First-principles data

- B4 Ge1 Mo3 (P-6m2): r2SCAN magnetic moment per atom 0.0 μ_B/atom
- O16 Pd1 Po7 (P-1): r2SCAN magnetic moment per atom 0.0 μ_B/atom
- TaNbRe (I4mm): PBEsol magnetic moment per atom 0.0 μ_B/atom
- Fe3 Ni2 (I4/mmm): r2SCAN (remark: the magnetic order is undecided) magnetic moment per atom 1.9 μ_B/atom [experiment: Fe0.6Ni0.4 (alloy, Fm-3m): saturation moment per atom = 1.8 μB (experimental value quoted from Swartzendruber et al.)]
- YGa(BO3)2 (R-3): r2SCAN magnetic moment per atom 0.0 μ_B/atom
- Ba2 O1 S1 (Pmmn): r²SCAN+rVV10 magnetic moment per atom 0.0 μ_B/atom